Calculated properties

[DFT-r2SCAN] Mn3Pt2 (No. 123), under uniaxial strain of -1% in the [100] direction (remark: not the ground state; doubtful; without LO-TO splitting): top optical phonon = 262 cm⁻¹
[EAM (force field)] Ag4Al3 (No. 71), (001) in-plane biaxial strain of +2% (remark: doubtful: it relaxed to a cell whose proportions differ from the given one's by over 8%; without LO-TO splitting): top optical phonon = 243 cm⁻¹
[DFT-r2SCAN] CsNa2LaBr6 (No. 146) (remark: without LO-TO splitting): top optical phonon = 175 cm⁻¹
[DFT-r2SCAN] B3 aluminum arsenide, (111) in-plane biaxial strain of +1% (remark: without LO-TO splitting): top optical phonon = 354 cm⁻¹ [experimental value: unstrained AlAs (zinc blende, F-43m): highest zone-centre phonon 363 cm⁻¹ (Raman)]
[r2SCAN+D3(BJ)] TiNbSe4 (P2/m) (remark: without LO-TO splitting): top optical phonon = 315 cm⁻¹
[DFT (LDA)] tungsten dinitride (No. 227) (remark: without LO-TO splitting): top optical phonon = 1245 cm⁻¹
[PET-OMat-S (machine-learned potential)] 9R-barium ruthenate (No. 166), [11-20] axis strained by -3.6%, remaining dimensions unchanged (remark: without LO-TO splitting): top optical phonon = 638 cm⁻¹ [experimental value: unstrained BaRuO3 (9-layer polytype, R-3m): highest zone-centre phonon 625 cm⁻¹ (single crystal, 300 K, Raman scattering)]
[DFT-r2SCAN] TiNiCoAl (F-43m), at 8 GPa (remark: without LO-TO splitting): top optical phonon = 364 cm⁻¹
[GAM] RbBe4As3 (No. 123) (remark: without LO-TO splitting): top optical phonon = 548 cm⁻¹
[DFT-HSE06] MoGeO2 (No. 166), under uniaxial strain of -2% in the [11-20] direction (remark: without LO-TO splitting): top optical phonon = 596 cm⁻¹
[DFT-r2SCAN] ordered Rb0.5Cs0.25K0.25AgS (No. 12) (remark: without LO-TO splitting): top optical phonon = 272 cm⁻¹
[DFT-PBEsol] GeSi3 (P-4m2), +1.5% biaxial strain in the (001) plane (remark: without LO-TO splitting): top optical phonon = 477 cm⁻¹ [experimental value: Si0.75Ge0.25 (diamond-type random alloy, Fd-3m): highest zone-centre phonon 502 cm⁻¹ (film, 300 K, Raman scattering)]
[DFT-PBEsol] VPd3Cu2 (No. 123) (remark: without LO-TO splitting): top optical phonon = 276 cm⁻¹
[DFT-PBEsol] lithium tetraselenophosphate (No. 121) (remark: without LO-TO splitting): top optical phonon = 424 cm⁻¹
[DFT-PBEsol] ordered Hf0.5Ti0.5SiS4 (No. 119), under uniaxial strain of -1.5% in the [100] direction (remark: without LO-TO splitting): top optical phonon = 603 cm⁻¹
[DFT-HSE06] CoIn2 (No. 123) (remark: without LO-TO splitting): top optical phonon = 229 cm⁻¹